Relaxed structures from a DFT study of interstitial B in PbZrO3 (Pbam)

They can include metastable forms and reference structures, such as a clean host or a free molecule. Learned potentials proposed many of the starting structures, and made any amorphous part.

A periodic cell (BO48Pb16Zr16, charge -5), relaxed in DD-RSH-CAM with forces of up to 0.15 eV/Å left:
81
Lattice="-5.9157 0 8.2202 5.9157 0 8.2202 0 11.8259 0" pbc="T T T"
O -0.16 3.135 1.895
Zr 1.441 4.458 2.01
O -0.006 5.966 2.036
Zr -1.369 7.384 2.044
O -0.055 8.881 2.065
O -0.078 11.756 2.313
Pb 1.826 7.451 3.681
Pb -1.574 4.081 3.965
O -1.164 1.775 4.06
O 1.388 4.428 4.096
O -1.721 7.385 4.089
O 1.371 10.165 4.136
Pb -1.069 10.456 4.229
Pb 1.273 1.55 4.442
O 0.057 0.053 5.783
O 2.955 2.994 5.884
Zr -1.448 7.401 6.096
Zr -4.349 10.43 6.063
O 2.79 0.187 6.247
Zr -1.624 1.431 6.176
O 0.26 2.721 6.187
O -2.372 3.451 6.236
Zr 1.443 4.443 6.155
O 2.922 5.912 6.21
O -0.18 9.045 6.205
Zr 1.588 10.362 6.161
O -0.172 5.773 6.281
O -3.109 8.711 6.292
O -2.404 11.267 6.268
O -2.977 5.991 6.447
O 3.024 8.982 6.351
Pb -4.371 7.395 7.726
Pb 4.677 10.13 7.835
Pb -1.601 4.692 7.879
Pb -4.531 1.406 7.96
Pb 1.479 1.405 8.039
Pb -1.328 10.13 7.992
O -1.054 1.337 8.167
O 3.995 1.813 8.2
O -4.392 4.334 8.166
O 4.231 7.371 8.221
O -1.474 7.483 8.214
O -4.576 10.51 8.172
O 1.14 10.619 8.227
Pb 4.472 4.14 8.283
O 1.458 4.313 8.279
Pb 1.919 7.214 8.385
Zr -1.944 1.452 9.922
O 2.76 8.799 10.1
O 2.95 0.03 10.226
Zr 4.47 1.4 10.218
O 2.786 6.043 10.196
Zr -1.402 7.38 10.213
Zr -4.463 10.357 10.209
Zr 1.417 4.296 10.316
O -3.112 8.786 10.332
O -0.192 9.074 10.299
Zr 1.589 10.372 10.28
O -2.908 3.116 10.378
O 3.042 3.12 10.42
O -3.057 6.037 10.356
O 0.061 5.989 10.361
O -2.884 11.636 10.417
O -0.12 0.325 10.745
O 0.051 2.701 10.674
B -0.076 1.531 11.573
Pb 1.671 7.111 12.082
Pb -1.226 10.378 12.07
O -1.381 1.647 12.239
O 1.697 4.798 12.341
O -1.674 7.516 12.338
O 1.29 10.148 12.297
Pb -1.754 4.076 12.469
Pb 1.694 1.493 13.136
Zr 1.486 4.323 14.348
Zr -1.444 7.295 14.327
O -0.483 11.371 14.305
O -0.439 3.416 14.437
O 0.146 6.063 14.393
Zr -1.283 1.461 14.468
O -0.014 8.807 14.66
